DFT results

Crystal, Space group, Theory, Result, measured
orthorhombic Sc2AlN3, Cmc2_1, mBJ, theoretical energy gap 1.81 eV, -
vacancy-ordered double perovskite Cs2PtI6, -, PET-MAD-S 1.6 (machine-learned potential), volume 42.4 Å3/atom, volume = 40.73 Å³/atom (diffraction)